First-principles data

Hf$_3$Si$_3$N$_8$ (Imm2) / DFT (PBEsol) / density 7.802 g/cm³ / mean distance to the nearest neighbour 1.871 Å / lattice constant a 5.707 Å / lattice constant b 6.184 Å / lattice constant c 8.825 Å / mean distance from Hf to its 4 nearest neighbours 2.106 Å
HInO$_2$ (Pmn2$_1$), (100)-oriented surface, 13.3-Å-thick slab / DFT (PBE) / distance between the film's outermost nuclei 12.05 Å / shortest distance between two atoms 1.020 Å
Co$_2$NiSi$_6$ (P$\bar{3}$m1), (11$\bar{2}$0)-oriented surface, 7.5-Å-thick slab / DFT (PBEsol) / density of states within about 0.2 eV of the Fermi level 0.526 states/eV per atom
AuAg (R-3m), (10-10) surface, 6.8 Å film / EAM (force field) / surface energy 1.08 J/m2
cubic cadmium difluoride, (111)-oriented surface, 15.8-Å-thick slab / r2SCAN meta-GGA / ionization energy 8.60 eV; vs experimental value: CdF2 (Fm-3m): ionisation energy 11.7 eV (photoemission threshold, Ar-sputtered and annealed surface, UPS)
InGaS3 (R32), Se substituting for S (site 1 of 2), 1 in 18 / RPBE (remark: doubtful) / calculated widest gap near the Fermi level 0.570 eV / calculated gap between filled and empty levels 0.570 eV; vs experimental value: undoped InGaS3 (P61): band gap 2.73 eV (imaging spectroscopic ellipsometry)
Sc$_6$CdIn (P$\bar{6}$m2), Al-on-In substitution (Al$_\text{In}$), substituted fraction x = 1/6 / r2SCAN meta-GGA / substitution energy 0.25 eV
Bi3SbSe3Te3 (Pm), sheet, 1 layer / DFT-LDA (remark: doubtful) / electron affinity 4.86 eV